Calculated properties

- Sn2Ge3Si3 (space group P3m1), As substituting for Si (next to 1 Ge and 3 Si), 8.33% As: PBEsol unit-cell parameter a 4.123 Å, cell length c 13.39 Å, mean distance between the dopant and its 4 nearest neighbours 2.541 Å, volume change per atom 0.682 %
- Ge3Si7 (space group Cm, monoclinic): LDA unit-cell parameter a 6.698 Å, b 3.867 Å, cell length c 15.94 Å
- stibnite Sb2S3 (space group Pnma): r²SCAN+D3(BJ) unit-cell parameter a 11.44 Å, b 3.833 Å, cell length c 11.16 Å, density ρ 4.610 g/cm3, mean distance to the closest neighbouring atom 2.506 Å, mean spacing of neighbouring layers 5.720 Å; vs measured: a = 11.32, b = 3.833, c = 11.233 Å (diffraction, on the paper's own axes), density = 4.6 g/cm³ (black, 298 K)
- Si2CGe (space group R3m, rhombohedral), B_C defect (site 2 of 2), 1 out of 8: PBEsol unit-cell parameter a 3.407 Å, cell length c 36.07 Å, mean distance between the dopant and its 4 nearest neighbours 2.026 Å, volume change per atom 0.913 %
- Ta2O5 (space group Pbam, orthorhombic): PBEsol unit-cell parameter a 5.701 Å, b 11.96 Å, cell length c 3.572 Å
- Pd4S (space group P-421c): LDA unit-cell parameter a 5.069 Å, cell length c 5.495 Å, density ρ 10.77 g/cm3, mean distance to the closest neighbouring atom 2.328 Å, shortest interatomic distance d_min 2.328 Å; vs measured: a = 5.115, c = 5.59 Å (tetragonal, Pd4Se type), density = 10.27 g/cm³ (single crystal, 298 K)
- SiS2-type BeI2, B_Be defect, doped with 25% boron: PBE+D3(BJ) unit-cell parameter a 5.820 Å, b 11.16 Å, cell length c 5.978 Å, mean distance between the dopant and its 4 nearest neighbours 2.390 Å, volume change per atom -2.093 %
- wurtzite ZnO (space group P63mc), N substituting for O, 1 in 18: PBE unit-cell parameter a 3.274 Å, cell length c 5.310 Å, mean distance between the dopant and its 4 nearest neighbours 1.956 Å, volume change per atom -0.027 %
- Ta3Pb (space group Pm-3n): PBEsol unit-cell parameter a 5.310 Å
- V2CSi (space group R-3m, rhombohedral): PBEsol unit-cell parameter a 2.865 Å, cell length c 19.00 Å
- clausthalite (PbSe), Bi_Pb defect, doped with 6.25% bismuth: PBE unit-cell parameter a 6.209 Å, mean distance between the dopant and its 6 nearest neighbours 3.036 Å, volume change per atom -0.239 %
- HgPbO3 (space group R-3c, rhombohedral): PBEsol unit-cell parameter a 5.809 Å, cell length c 14.49 Å
- wurtzite AlP (space group P63mc): PBEsol unit-cell parameter a 3.868 Å, cell length c 6.341 Å
- HfSnTe4 (space group I-4, tetragonal), biaxially strained by -1.2% in the (001) plane: PBE unit-cell parameter a 6.406 Å, cell length c 11.81 Å
- Mo6IrPt (space group Pm-3, cubic): PBEsol unit-cell parameter a 4.951 Å
- GaSe (space group C2/m, monoclinic): r²SCAN+D3(BJ) unit-cell parameter a 10.10 Å, b 3.775 Å, cell length c 5.485 Å, density ρ 4.914 g/cm3, mean distance to the closest neighbouring atom 2.451 Å, conventional unit cell angle β 105.9 degrees; vs measured: GaSe (phase not stated): density = 5.03 g/cm³ (298 K)
- HfGe2 (space group Cmcm): PBEsol unit-cell parameter a 3.789 Å, b 14.74 Å, cell length c 3.754 Å; vs measured: a = 3.815, b = 15.004, c = 3.78 Å (diffraction, on the paper's own axes)
- MgZn2-type HfAl2, Zr_Hf defect, 1 out of 12: PBEsol unit-cell parameter a 5.213 Å, cell length c 8.645 Å, mean distance between the dopant and its 16 nearest neighbours 3.108 Å, volume change per atom 0.206 %
- GaP (space group P3m1, trigonal), Zn_Ga defect, 1 out of 18: PBEsol unit-cell parameter a 3.828 Å, cell length c 6.310 Å, mean distance between the dopant and its 4 nearest neighbours 2.335 Å, volume change per atom -0.303 %
- diamond (C): PBEsol unit-cell parameter a 3.557 Å, density ρ 3.546 g/cm3, mean distance to the closest neighbouring atom 1.540 Å, smallest separation between two non-hydrogen atoms 1.540 Å; vs measured: a = 3.567 Å (diamond, 298 K, recovered after high-pressure laser heating, powder XRD), density = 3.514 g/cm³ (diamond, theoretical (X-ray) density)
- GeSi2C2Sn (space group P3m1): PBEsol unit-cell parameter a 3.487 Å, cell length c 8.769 Å
- Ta2NbC3 (space group I4/mmm, tetragonal), B_C defect (next to 4 Nb and 2 Ta), 1 out of 15: PBEsol unit-cell parameter a 3.144 Å, cell length c 13.38 Å, mean distance between the dopant and its 6 nearest neighbours 2.234 Å, volume change per atom 0.517 %
- Ag3Sb (space group Pmm2), Zn substituting for Ag (site 3 of 3), 8.33% Zn: r2SCAN unit-cell parameter a 3.282 Å, b 4.588 Å, cell length c 5.229 Å, mean distance between the dopant and its 12 nearest neighbours 3.004 Å, volume change per atom -0.024 %
- VW2Si6 (space group Fmmm): PBE unit-cell parameter a 4.539 Å, b 7.861 Å, cell length c 13.60 Å, density ρ 8.037 g/cm3, mean distance to the closest neighbouring atom 2.596 Å, shortest interatomic distance d_min 2.586 Å
- In5PAs4 (space group Cm), Te substituting for As (site 1 of 4), 1 in 12: PBEsol unit-cell parameter a 7.515 Å, b 4.340 Å, cell length c 17.57 Å, mean distance between the dopant and its 4 nearest neighbours 2.882 Å, volume change per atom 2.362 %
- SbPO5 (space group C2/c), F substituting for O (site 3 of 3), 1 in 20: LDA unit-cell parameter a 6.794 Å, b 8.219 Å, cell length c 7.060 Å, mean distance between the dopant and the closest atom 1.576 Å, volume change per atom 3.537 %
- ZrTi2N3 (space group I4/mmm, tetragonal), Mo_Zr defect, 1 out of 5: PBEsol unit-cell parameter a 3.063 Å, cell length c 12.93 Å, mean distance between the dopant and its 6 nearest neighbours 2.168 Å, volume change per atom -1.689 %
- Al5PAs3Sb (space group R3m, rhombohedral), Ge_As defect (site 1 of 3), 1 out of 12: r2SCAN unit-cell parameter a 4.042 Å, cell length c 50.10 Å, mean distance between the dopant and its 4 nearest neighbours 2.445 Å, volume change per atom 0.046 %
- CdO (space group P4_2/mnm, tetragonal): r2SCAN unit-cell parameter a 6.088 Å, cell length c 3.664 Å, density ρ 6.281 g/cm3, mean distance to the closest neighbouring atom 2.163 Å, shortest interatomic distance d_min 2.163 Å; vs measured: CdO (cubic, Fm-3m): density = 8150 kg/m³, or 8.15 g/cm³ (298 K)
- Sn2Si3C2Ge3 (space group P1), N substituting for C (next to 1 Si), 1 in 6: PBE unit-cell parameter a 3.805 Å, b 5.356 Å, cell length c 9.987 Å, mean distance between the dopant and the closest atom 1.817 Å, volume change per atom 0.286 %
- CuAl2-type CrSb2 (space group I4/mcm, tetragonal), Ge_Sb defect, 1 out of 16: PBE unit-cell parameter a 6.495 Å, cell length c 5.713 Å, mean distance between the dopant and its 5 nearest neighbours 2.810 Å, volume change per atom -1.901 %
- Ni2AsBi (space group P-6m2, hexagonal): PBEsol unit-cell parameter a 3.808 Å, cell length c 5.226 Å